First-principles data

10^20.27 cm⁻³ Nb-doped WS₂ from growth at 900 °C and anion share 0.8; VASP (PBEsol) (remark: in holes, at the solubility limit); base-10 logarithm of the doping limit per cm³ 20.81
zinc-doped CuInSe₂ with a dopant concentration of 10^20.7 cm⁻³, annealed at 400 °C after growth at 550 °C, an anion share of 1, a copper share of 1 and a hydrogen partial pressure of 10^−2 bar; VASP (PBEsol); log10 of the free hole concentration p in cm⁻³ 20.84; acceptor ionization energy 0.0386 eV; decimal logarithm of the compensation charge density in cm⁻³ 19.86; chemical potential excess over saturation -0.139 eV
ZrOs2 (space group P63/mmc), (10-10) surface; DFT (PBE); electron work function 3.95 eV
Au(111) at +1% strain; our DFT code (PBE); mean d-band energy -3.34 eV; lowest ΔE for place exchange with the second layer 0.00 eV; OH adsorption energy relative to the scaling line 0.10 eV; oxygen reduction overvoltage 0.667 V
P-phase NbNaO₃; HSE06 hybrid DFT; calculated direct band gap 3.87 eV [measured: smallest direct gap 4.45 eV (295 K, spectroscopic ellipsometry)]
Sb dopant in GaN; VASP (HSE06 on PBE+U geometries); trap energy measured from the top of the valence band 1.189 eV; log10(c_p) -12.3 cm³/s; temperature of the DLTS peak 727 K; photoluminescence energy 1.78 eV
Lu₂O₂ICl (space group #99); r2SCAN+rVV10; E_f -3.16 eV atom⁻¹
α-MgLiP; r2SCAN+rVV10; net spin moment 0.00 μ_B/atom
AgPdBa₂ (space group #225); r2SCAN+rVV10; mean atomic volume 30.1 Å3/atom
Mg₂BaI₆ (space group #162); DD-RSH-CAM with spin-orbit coupling; calculated bandgap 5.31 eV
BaAl2 (space group Imma); r2SCAN meta-GGA; E_f -0.28 eV atom⁻¹
Rb₃BrCl₂ (space group #123); r2SCAN+rVV10; net spin moment 0.00 μ_B/atom
isolated Sn atom in bulk Cu subjected to −1.5 GPa at 400 °C; PBEsol barriers and modes in the five-frequency model (remark: positive pressure is hydrostatic tension); log10 impurity diffusivity [cm^2/s] -15.96
Pt₃Pd₄Ni₂V (space group #6); r2SCAN meta-GGA; net spin moment 0.15 μ_B/atom
Hg3SiO2F6 (space group P-3m1); HSE06+D3; net spin moment 0.00 μ_B/atom
Al₂Sr₂O₅ (space group #46), compare: mixture; LDA against the same mixture; energy above the competing phase assemblage in the local-density approximation 1 meV atom⁻¹
CaHf3Pd2 (space group P4/mmm), no spin; r2SCAN meta-GGA; E_f -0.48 eV atom⁻¹
Ni₂TiMg₂ (space group #107), (001)-oriented surface; RPBE; E_ads(H) from RPBE -0.09 eV; *CO adsorption energy ΔE from RPBE -0.54 eV; RPBE ΔΔE_ads (H − CO) 0.45 eV
Cs₂SeBr₆ (space group #225); r2SCAN+rVV10; net spin moment 0.00 μ_B/atom
Pb₆SiI₁₄ (space group #148); rev-vdW-DF2; density 5.80 g/cm³; energy relative to competing phases 34 meV atom⁻¹
Si: the Si(001) surface with 1 P and 1 H added, structure 347be5; our DFT code (PBEsol); net change in energy since the start -0.51 eV
hole in corundum-structured In₂O₃ under strains of +1% and −1%; VASP (tuned hybrid, single points); self-trapping energy E_ST 0.438 eV; migration energy E_m 0.240 eV; optical trap energy 1.70 eV
LiIr3 (space group P-6m2), (0001) surface; DFT (PBE); electron work function 2.02 eV
HfO2: polar orthorhombic HfO2 with 1 La and 2 O added, and 1 Hf removed, in charge state −1, structure 2377be; our DFT code (PBEsol); net change in energy since the start 0.13 eV